{"compound": "bismuth magnesium gallium sulfide BiMg2GaS5", "space_group": "P3m1", "method": "r2SCAN meta-GGA", "volume [Å³/atom]": 21.7}
{"compound": "Ba2(O2)F2", "space_group": "I4/mmm", "method": "r2SCAN meta-GGA", "volume [Å³/atom]": 17.6}
{"compound": "LuCoSn intermetallic", "space_group": "Pnma", "method": "r2SCAN meta-GGA", "volume [Å³/atom]": 19.8}
{"compound": "Eu2HfO5", "space_group": "Imm2", "method": "r2SCAN meta-GGA", "volume [Å³/atom]": 14.2}
{"compound": "Ba2AuBi6 intermetallic", "space_group": "Fm-3m", "method": "r2SCAN meta-GGA", "volume [Å³/atom]": 34.1}
{"compound": "Er2Ir3PtSi4", "space_group": "P-4m2", "method": "GGA-PBE", "volume [Å³/atom]": 16.8}
{"compound": "potassium platinum carbide K2PtC2", "space_group": "P-3m1", "method": "r2SCAN meta-GGA", "volume [Å³/atom]": 23.7}
{"compound": "magnesium zinc antimonide MgZn2Sb2", "space_group": "P-3m1", "system": "without spin polarization", "method": "r2SCAN meta-GGA", "volume [Å³/atom]": 23.4}
{"compound": "CrThN3", "space_group": "P4mm", "method": "r2SCAN meta-GGA", "volume [Å³/atom]": 12.4}
{"compound": "Ca3CdPb2", "space_group": "Cmmm", "method": "GGA-PBE", "volume [Å³/atom]": 29.8}
{"compound": "titanium lead hydride Ti3PbH", "space_group": "Pm-3m", "method": "GGA-PBEsol", "volume [Å³/atom]": 14.4}
{"compound": "LiBC3", "space_group": "Cmmm", "method": "GGA-PBEsol", "volume [Å³/atom]": 8.6}
{"compound": "lithium copper chloride Li4CuCl5", "space_group": "C2/m", "method": "r2SCAN meta-GGA", "volume [Å³/atom]": 16.7}
{"compound": "calcium cobalt carbide CaCoC", "space_group": "P42/mmc", "method": "r2SCAN meta-GGA", "volume [Å³/atom]": 16.3}
{"compound": "tetragonal Sr2MgWO6", "method": "GGA-PBE", "volume [Å³/atom]": 12.7}
{"compound": "copper scandium sulfide CuScS2", "space_group": "P3m1", "method": "r2SCAN meta-GGA", "volume [Å³/atom]": 18.1, "experiment": "volume 18.40 Å³/atom (diffraction)"}
{"compound": "CuBe3S4", "space_group": "I-42m", "method": "r²SCAN+rVV10", "volume [Å³/atom]": 15.1}
{"compound": "NbI2Br3", "space_group": "Pmmn", "method": "HSE06+D3", "volume [Å³/atom]": 38.2}
{"compound": "lithium tin arsenide LiSn2As2", "space_group": "R-3m", "method": "r2SCAN meta-GGA", "volume [Å³/atom]": 23.9}
{"compound": "MnP-type PdSi", "space_group": "Pnma", "method": "r2SCAN meta-GGA", "volume [Å³/atom]": 14.8, "experiment": "volume 14.51 Å³/atom (diffraction)"}
{"compound": "Ba3SrTi2Re2O12", "space_group": "P4/mmm", "method": "r2SCAN meta-GGA", "volume [Å³/atom]": 12.8}
{"compound": "CaHg2Tl intermetallic", "space_group": "Fm-3m", "method": "r2SCAN meta-GGA", "volume [Å³/atom]": 25.7}
{"compound": "calcium niobium oxide CaNb3O6", "space_group": "P-62m", "method": "r2SCAN meta-GGA", "volume [Å³/atom]": 13.5}
{"compound": "Cs2LiMn(CN)6", "space_group": "Fm-3m", "method": "r2SCAN meta-GGA", "volume [Å³/atom]": 18.7, "experiment": "volume 18.96 Å³/atom (diffraction)"}
{"compound": "lutetium manganese selenide Lu2Mn2Se5", "space_group": "C2/m", "method": "r²SCAN+rVV10", "volume [Å³/atom]": 25.5}
{"compound": "cesium neodymium cadmium telluride CsNdCdTe3", "space_group": "Cmcm", "method": "r2SCAN meta-GGA", "volume [Å³/atom]": 39.9, "experiment": "volume 38.20 Å³/atom (293 K, diffraction)"}
{"compound": "RbGeCl3", "space_group": "R3m", "method": "r²SCAN+rVV10", "volume [Å³/atom]": 29.5, "experiment": "RbGeCl3 (P21/m): volume 30.86 Å³/atom (diffraction)"}
{"compound": "CaYCrO4", "space_group": "Aem2", "method": "r²SCAN+U", "volume [Å³/atom]": 12.0}
{"compound": "CsTiI3", "space_group": "C2/m", "method": "r²SCAN+U", "volume [Å³/atom]": 42.2}
{"compound": "TiV2B4C", "space_group": "P63/mmc", "method": "r2SCAN meta-GGA", "volume [Å³/atom]": 8.3}
{"compound": "rubidium nickel oxide RbNi4O8", "space_group": "P21/m", "method": "r²SCAN+rVV10", "volume [Å³/atom]": 11.4}
{"compound": "silver iron oxide AgFe5O8", "space_group": "R-3m", "method": "r²SCAN+U", "volume [Å³/atom]": 11.2}